First-principles data

According to HSE06, a sheet of manganese(II) iodide has an ionization energy of 6.80 eV.
According to LDA, a sheet of HfZrS4 has a calculated smallest direct gap of 1.010 eV.
According to rev-vdW-DF2, hexagonal B2NP in P-6m2 has an elastic constant C44 of 8.63 GPa and a Poisson's ratio (Hill average) of 0.293.
According to r²SCAN+D3(BJ), rhombohedral AuAgO8Br2 in R3m (at 3 GPa) has a calculated band gap of 1.18 eV.
According to HSE06, TaSbO5 in I4mm (at 20 GPa) has a calculated smallest direct gap of 2.965 eV.
At the HSE06 level, tetragonal cadmium fluoride in P4_2/mnm shows a calculated smallest direct gap of 4.936 eV. When CdF2 (Fm-3m) is measured, the smallest direct gap is 8.7 eV.
At the PBEsol level, GaAlAsSb in R3m shows a density of 4.709 g/cm³, a mean distance to the nearest neighbour of 2.524 Å, a lattice constant a of 4.181 Å, a lattice constant c of 41.01 Å and a mean distance from the As site to its 4 nearest neighbours of 2.511 Å.
According to PBE, trigonal Cu6S3SeTe2 in P3m1 has a density of states within about 0.4 eV of the Fermi level of 0.755 states/eV per atom.
According to PBE, Ba2LaSbO6 in R-3 (-2% biaxial strain in the (0001) plane) (remark: without LO-TO splitting) has a highest zone-center phonon frequency of 695 cm-1.
At the PBE level, tetragonal Ru2Pb3 in P-4c2 shows a calculated band gap of 0.16 eV.
At the RPBE level, monoclinic Ga5AlN6 in Cm (+1.5% biaxial strain in the (100) plane) shows a mean electron effective mass of 0.16 m_e.
At the GFN1-xTB (tight binding) level, rutile (titanium dioxide) (+2.4% biaxial strain in the (001) plane) shows a volume of 9.6 Å³/atom. When unstrained TiO2 (P42/mnm) is measured, the volume is 10.40 Å³/atom (diffraction).
According to LDA, orthorhombic NiSBr in Pmmn has a density of states within about 0.2 eV of the Fermi level of 0.595 states/eV per atom.
According to LDA, ZnAuAlO4 in R3m (at 16 GPa) has a density of states within about 0.2 eV of the Fermi level of 0.331 states/eV per atom.
According to r²SCAN+D3(BJ)-ATM, HgO in P3221 (-0.75% uniaxial strain along [1-100]) has a volume of 16.4 Å³/atom. In the lab, unstrained HgO (Imm2) shows a volume of 16.13 Å³/atom (diffraction).
According to r²SCAN, orthorhombic Ta2Nb2AsP3 in Pmm2 (+2.4% uniaxial strain along [100]) has a longest distance from Ta to its first shell of neighbours of 2.607 Å and a mean transverse strain of -0.724 %.